Simulation summary

When CuFeTi3 (space group Fmmm, no. 69) is calculated with GGA-PBEsol, the enthalpy of formation is -0.12 eV per atom. We ran MACE-MPA-0 (machine-learned potential) on Cd3P2O8 (space group P-1) and found that its volume is 14.0 Å³ per atom. As measured, Cd3P2O8 (Cmce) has a volume of 12.59 Å³/atom (diffraction). When HgMg5SSe5 (space group R3, no. 146) is calculated with AM05 (remark: doubtful: it includes the strain energy of another functional's geometry), the enthalpy of formation is -1.05 eV per atom. We ran PET-MAD-S 1.6+D3(BJ) (machine-learned potential) on Ta2O5 (space group P-1, no. 2) (remark: doubtful: a label or description may not fit the structure that was computed) and found that its volume is 13.7 Å³ per atom. In experiments on Ta2O5 (Pmmm), the volume is 12.73 Å³/atom (diffraction). When Mn2Rh3Sb (space group P-3m1) is calculated with vdW-DF-C09, the magnetic moment is 1.54 μ_B/atom. When InSc2CSn (space group P4/mmm, no. 123) is calculated with LAK, the volume is 19.7 Å³ per atom. We ran r2SCAN-L on RuMnNb4 (space group Pmma, no. 51) and found that its density of states N(E) averaged over approximately E_F ± 0.4 eV is 0.737 states/eV per atom. When LiKRbP (space group P6_3mc, no. 186) is calculated with PET-OMat-S (machine-learned potential) (remark: doubtful: it relaxed to a cell whose proportions differ from the given one's by over 8%), the lowest zone-centre optic mode frequency (negative when imaginary) is 27.84 cm^-1.